Computed values

We ran GGA-PBE on europium gadolinium selenide (EuGd₂Se₄) (I4̄2d, tetragonal) and found that its highest magnetic moment on any atom is 6.86 Bohr magnetons, its magnetic polarization J is 0.00 T and its E(lowest non-FM order) − E(FM) is -19 meV per magnetic atom.
When Gd4Ir7Si6 (Im-3m) is calculated with GGA-PBE, the highest magnetic moment on any atom is 6.92 Bohr magnetons, the magnetic polarization J is 0.00 T, the spin polarization ratio at the Fermi energy (absolute value) is 0.0 % and the E(lowest non-FM order) − E(FM) is -1 meV per magnetic atom.
We ran r²SCAN+U on vanadium technetium chloride (VTcCl₆) (P3̄1m, trigonal) and found that its highest magnetic moment on any atom is 2.51 Bohr magnetons and its magnetic polarization J is 0.32 T.
We ran r²SCAN on EuCdSbH (P4/nmm) (remark: the magnetic order is undecided) and found that its highest magnetic moment on any atom is 6.70 Bohr magnetons, its magnetic polarization J is 0.93 T, its spin polarization ratio at the Fermi energy (absolute value) is 76 % and its E(lowest non-FM order) − E(FM) is 3 meV per magnetic atom.
We ran r²SCAN+rVV10 on α-vanadyl sulfate and found that its highest magnetic moment on any atom is 0.72 Bohr magnetons, its magnetic polarization J is 0.16 T and its E(lowest non-FM order) − E(FM) is 1 meV per magnetic atom.
We ran r²SCAN on nickel iron selenide (NiFeSe₄) (P2₁/c, monoclinic) and found that its highest magnetic moment on any atom is 1.16 Bohr magnetons, its magnetic polarization J is 0.00 T and its E(lowest non-FM order) − E(FM) is -79 meV per magnetic atom.
When gadolinium lutetium aluminum sulfide (Gd₂LuAlS₆) (P2₁/c, monoclinic) is calculated with r²SCAN, the highest magnetic moment on any atom is 6.97 Bohr magnetons, the magnetic polarization J is 0.00 T and the E(lowest non-FM order) − E(FM) is -1 meV per magnetic atom.
When Gd3(BO3)S3 (P-1) is calculated with GGA-PBE, the highest magnetic moment on any atom is 6.85 Bohr magnetons, the magnetic polarization J is 0.00 T and the E(lowest non-FM order) − E(FM) is -3 meV per magnetic atom.
When iron zirconium tantalum oxide (Fe₂Zr₃Ta₂O₁₃) (Cm, monoclinic) is calculated with GGA-PBE, the highest magnetic moment on any atom is 3.34 Bohr magnetons, the magnetic polarization J is 0.00 T and the E(lowest non-FM order) − E(FM) is -6 meV per magnetic atom.
We ran r²SCAN on cobalt rhodium arsenide (CoRhAs) (Pnma, orthorhombic) and found that its highest magnetic moment on any atom is 0.85 Bohr magnetons, its magnetic polarization J is 0.25 T, its spin polarization ratio at the Fermi energy (absolute value) is 48 % and its E(lowest non-FM order) − E(FM) is 7 meV per magnetic atom.
When lanthanum chromium vanadium oxide (La₂CrVO₆) (P2₁/c, monoclinic) is calculated with HSE06, the highest magnetic moment on any atom is 2.41 Bohr magnetons, the magnetic polarization J is 0.00 T and the E(lowest non-FM order) − E(FM) is -32 meV per magnetic atom.
We ran r²SCAN on uranium cobalt silicide (U₂Co₃Si) (P6₃/mmc, hexagonal) and found that its highest magnetic moment on any atom is 0.90 Bohr magnetons, its magnetic polarization J is 0.00 T and its spin polarization ratio at the Fermi energy (absolute value) is 0.0 %.
We ran r²SCAN+U on calcium mercury iron oxide (Ca₂Hg₂FeO₅) (R3m, rhombohedral) and found that its highest magnetic moment on any atom is 3.70 Bohr magnetons, its magnetic polarization J is 0.00 T and its E(lowest non-FM order) − E(FM) is -102 meV per magnetic atom.
We ran r²SCAN on sodium manganese titanium telluride (NaMnTiTe₄) (Pm, monoclinic) (remark: the magnetic order is undecided) and found that its highest magnetic moment on any atom is 4.06 Bohr magnetons, its magnetic polarization J is 0.22 T, its spin polarization ratio at the Fermi energy (absolute value) is 76 % and its E(lowest non-FM order) − E(FM) is 4 meV per magnetic atom.
We ran r²SCAN on lithium manganese germanide (LiMn₂Ge) (Cmcm, orthorhombic) and found that its highest magnetic moment on any atom is 3.82 Bohr magnetons, its magnetic polarization J is 0.00 T, its spin polarization ratio at the Fermi energy (absolute value) is 0.0 % and its E(lowest non-FM order) − E(FM) is -178 meV per magnetic atom.
When MnFeSiO4 (Cmc21) is calculated with HSE06, the highest magnetic moment on any atom is 4.21 Bohr magnetons, the magnetic polarization J is 0.00 T and the E(lowest non-FM order) − E(FM) is -15 meV per magnetic atom.
We ran PBE+U on sodium manganese chromium oxide (NaMn₂CrO₆) (C2/c, monoclinic) (remark: the magnetic order is undecided) and found that its highest magnetic moment on any atom is 2.88 Bohr magnetons, its magnetic polarization J is 0.82 T and its E(lowest non-FM order) − E(FM) is 0.0 meV per magnetic atom.
We ran r²SCAN on sodium iron sulfide (Na₇Fe₂S₆) (C2/m, monoclinic) and found that its highest magnetic moment on any atom is 3.53 Bohr magnetons, its magnetic polarization J is 0.00 T and its E(lowest non-FM order) − E(FM) is -9 meV per magnetic atom.
We ran r²SCAN on Fe2NiBe3 (P63/mmc) and found that its highest magnetic moment on any atom is 2.70 Bohr magnetons, its magnetic polarization J is 1.10 T, its spin polarization ratio at the Fermi energy (absolute value) is 51 % and its E(lowest non-FM order) − E(FM) is 26.3 meV per magnetic atom.
When cerium arsenide (CeAs₅) (P2₁/m, monoclinic) is calculated with r²SCAN (remark: the magnetic order is undecided), the highest magnetic moment on any atom is 0.98 Bohr magnetons, the magnetic polarization J is 0.00 T, the spin polarization ratio at the Fermi energy (absolute value) is 0.0 % and the E(lowest non-FM order) − E(FM) is -1 meV per magnetic atom.
We ran GGA-PBE on cerium osmium iridium silicide (Ce₂OsIr₃Si₄) (P4̄m2, tetragonal) and found that its highest magnetic moment on any atom is 0.52 Bohr magnetons, its magnetic polarization J is 0.08 T, its spin polarization ratio at the Fermi energy (absolute value) is 38 % and its E(lowest non-FM order) − E(FM) is 4.8 meV per magnetic atom.
We ran r²SCAN on rubidium palladium fluoride (RbPdF₆) (R3̄, rhombohedral) and found that its highest magnetic moment on any atom is 0.35 Bohr magnetons, its magnetic polarization J is 0.10 T, its spin polarization ratio at the Fermi energy (absolute value) is 100 % and its E(lowest non-FM order) − E(FM) is 21 meV per magnetic atom.
When lithium cobalt niobium oxide (LiCoNbO₄) (Imma, orthorhombic) is calculated with r²SCAN+U, the highest magnetic moment on any atom is 2.59 Bohr magnetons, the magnetic polarization J is 0.00 T and the E(lowest non-FM order) − E(FM) is -8 meV per magnetic atom.
When lithium nickel cobalt oxide (Li₂NiCoO₄) (P2/m, monoclinic) is calculated with r²SCAN (remark: the magnetic order is undecided), the highest magnetic moment on any atom is 0.93 Bohr magnetons, the magnetic polarization J is 0.18 T, the spin polarization ratio at the Fermi energy (absolute value) is 100 % and the E(lowest non-FM order) − E(FM) is 2 meV per magnetic atom.
When tavorite iron fluorosulfate (C2/c, monoclinic) is calculated with r²SCAN+U, the highest magnetic moment on any atom is 4.04 Bohr magnetons, the magnetic polarization J is 0.00 T and the E(lowest non-FM order) − E(FM) is -56 meV per magnetic atom. In the lab, it shows an ordered moment of 4.32 μB (for Fe, 2 K, neutron powder diffraction).
When manganese iron chloride (Mn₂FeCl₆) (Pbcn, orthorhombic) is calculated with r²SCAN+U, the highest magnetic moment on any atom is 4.48 Bohr magnetons, the magnetic polarization J is 0.00 T and the E(lowest non-FM order) − E(FM) is -31 meV per magnetic atom.
When NiMn2Cl6 (P-1) is calculated with r²SCAN+U, the highest magnetic moment on any atom is 4.47 Bohr magnetons, the magnetic polarization J is 0.60 T and the E(lowest non-FM order) − E(FM) is -21 meV per magnetic atom.
We ran r²SCAN+U on potassium palladium chromium fluoride (KPdCrF₆) (R3, rhombohedral) and found that its highest magnetic moment on any atom is 2.47 Bohr magnetons, its magnetic polarization J is 0.43 T and its E(lowest non-FM order) − E(FM) is 17 meV per magnetic atom.
When copper vanadium telluride (CuV₄Te₄) (I4/m, tetragonal) is calculated with GGA-PBEsol, the highest magnetic moment on any atom is 1.05 Bohr magnetons, the magnetic polarization J is 0.00 T, the spin polarization ratio at the Fermi energy (absolute value) is 0.0 % and the E(lowest non-FM order) − E(FM) is -27 meV per magnetic atom.
When U3Rh2PtZn3 (P-62m) is calculated with r²SCAN (remark: the magnetic order is undecided), the highest magnetic moment on any atom is 2.09 Bohr magnetons, the magnetic polarization J is 0.00 T, the spin polarization ratio at the Fermi energy (absolute value) is 0.0 % and the E(lowest non-FM order) − E(FM) is -3 meV per magnetic atom.
We ran GGA-PBE on LiMnPdSn (F-43m) and found that its highest magnetic moment on any atom is 3.87 Bohr magnetons, its magnetic polarization J is 0.73 T, its spin polarization ratio at the Fermi energy (absolute value) is 58 % and its E(lowest non-FM order) − E(FM) is 114 meV per magnetic atom.
We ran r²SCAN on Sc3Zr5Co4Si8 (Pmm2) (remark: the magnetic order is undecided) and found that its highest magnetic moment on any atom is 0.61 Bohr magnetons, its magnetic polarization J is 0.07 T, its spin polarization ratio at the Fermi energy (absolute value) is 14 % and its E(lowest non-FM order) − E(FM) is 2 meV per magnetic atom.